Calculated properties

| formula | space group | system | functional | remark | result | observed |
|---|---|---|---|---|---|---|
| Al2BaSe6Si | P1, no. 1 | (010) biaxial strain, ε = +1.2% | GW (G0W0 from HSE06) | - | computed smallest direct gap 4.180 eV | - |
| Mg4MnSe2Te3 | Imm2, no. 44 | - | DFT (r2SCAN) | not the ground state | energy of formation -1.11 eV/atom | - |
| AuMgZnZr | F-43m, no. 216 | - | DFT (PBEsol) | - | elastic constant C44 66.90 GPa; Poisson's ratio (Hill average) 0.328; longitudinal speed of sound in a polycrystal 4.390 km/s; transverse speed of sound in a polycrystal 2.223 km/s; elastic Debye temperature 284.4 K | - |
| scheelite scandium orthovanadate | - | (001) biaxial strain, ε = -1.5% | r2SCAN+D3(BJ) | - | computed band gap 2.81 eV | unstrained ScVO4 (I41/amd): optical gap 3.49 eV (77 K, lowest band of the luminescence excitation spectrum) |
| Mg2Al2Te4Se | P-3m1 | - | vdW-DF2 | - | lowest optical phonon at the zone centre (negative if imaginary) -31.52 cm⁻¹ | - |
| Co5Fe4 | I4/mmm, no. 139 | - | EAM (force field) | - | volume 11.3 Å³/atom | - |
| SSc2 | P-3m1, no. 164 | lattice fixed to that of Sc2Se | hybrid DFT (HSE06) | - | computed band gap 0.00 eV | - |
| double perovskite Ba2O6ScTa | Fm-3m, no. 225 | - | DFT-LDA | - | energy of formation -3.64 eV/atom | - |
| Zr2MoAu | P4/mmm | - | hybrid DFT (HSE06) | - | volume 19.1 Å³/atom | - |
| CuFe2V | I-4m2, no. 119 | lattice fixed to that of VCuPd2 | MACE-MPA-0 (machine-learned potential) | - | lowest optical phonon at the zone centre (negative if imaginary) 103.0 cm⁻¹ | - |
| Cu2NiPt | P4/mmm, no. 123 | - | PET-OMat-S (machine-learned potential) | without LO-TO splitting | top optical phonon 237 cm-1 | - |
| Br4GeNa2 | Cmmm, no. 65 | - | DFT-LDA | - | volume 26.9 Å³/atom | - |
| ordered Ge0.125Si0.875 | Cm, no. 8 | (001) biaxial strain, ε = -1.6% | DFT (PBEsol) | - | lowest optical phonon at the zone centre (negative if imaginary) 82.62 cm⁻¹ | - |
| As2La6PSb3 | C2/m, no. 12 | - | MACE-MPA-0 (machine-learned potential) | - | lowest optical phonon at the zone centre (negative if imaginary) 74.22 cm⁻¹ | - |
| ordered AgCd0.5Zn1.5AlS4 | P1, no. 1 | - | r2SCAN+SOC | doubtful: it includes the strain energy of another functional's geometry | energy of formation -0.93 eV/atom | - |
| LuHfSbO6 | P312 | - | HISS | - | computed smallest direct gap 5.969 eV | - |
| Br4Cu2Zn | P-42m, no. 111 | - | PET-OMAD-S (machine-learned potential) | - | volume 24.3 Å³/atom | - |
| Pb3Zr2SnO9 | P3m1 | - | AM05 | - | mean electron mass 0.37 m_e | - |
| AlPt4Ta | F-43m, no. 216 | - | HISS | - | computed band gap 0.00 eV | - |
| Cd3STe2 | Imm2 | -3% biaxial strain in the (001) plane | Stillinger-Weber (force field) | - | volume 29.7 Å³/atom | - |
| CoMn4Ni3 | Im-3m, no. 229 | - | mBEEF | doubtful: it includes the strain energy of another functional's geometry | energy of formation -0.29 eV/atom | - |
| PtSe6SnTi | P312, no. 149 | under 1.5 GPa pressure | r2SCAN+rVV10 | - | change in volume -4.694 % | - |
| InSbSeTe2 | C2/m, no. 12 | - | r2SCAN+D3(BJ) | - | density 6.225 g/cm³; mean distance to the nearest neighbour 2.840 Å; lattice constant a 20.21 Å; lattice constant b 4.148 Å; lattice constant c 7.308 Å; β of the conventional cell 96.35 ° | - |
| K2PtS2 | Immm | +2% biaxial strain in the (010) plane | DFT (PBEsol) | - | lowest optical phonon at the zone centre (negative if imaginary) 84.17 cm⁻¹; mean electronic relative permittivity 5.633; long-wavelength refractive index (mean over directions) 2.373 | - |
| CsO8S2Sc | P-3m1, no. 164 | - | DFT (r2SCAN) | - | lattice constant a 5.288 Å; lattice constant c 8.488 Å; density 2.989 g/cm³; mean distance to the nearest neighbour 1.666 Å | CsO8S2Sc (trigonal, anhydrous alum type, P321): density 3.065 g/cm³ (293 K, pycnometry) |
| ordered Sc0.25Ga0.25Al0.5N | Cmmm, no. 65 | (100) biaxial strain, ε = +2% | DFT (PBEsol) | - | energy relative to the unstrained cell 12.33 meV/atom; mean in-plane stress, positive in tension 10.43 GPa | - |
| c-boron monophosphide | - | (110) biaxial strain, ε_∥ = -3%, ε_⊥ = 0 | hybrid DFT (HSE06) | - | computed smallest direct gap 4.128 eV | BP (F-43m): smallest direct gap 4.25 eV (film, photo- and electroreflectance) |
| H2O2SSeY2 | Pm, no. 6 | - | DFT (PBEsol) | without LO-TO splitting | top optical phonon 3031 cm-1 | - |
| GaH5Sr | P2_1, no. 4 | lattice fixed to that of BaGaH5 | hybrid DFT (HSE06) | - | computed smallest direct gap 4.402 eV | - |
| C5GeSi5Sn | P3m1, no. 156 | (0001) biaxial strain, ε = +0.8% | PBEsol+D3(BJ) | - | density of states within about 0.4 eV of the Fermi level 0.111 states/eV per atom | - |
| LiNaTe2Zn | P3m1, no. 156 | - | MVS | - | hole mass (harmonic mean over directions) 0.594 m_e | - |
| NiRh2 | I4/mmm, no. 139 | - | DFT (PBEsol) | - | computed band gap 0.00 eV | - |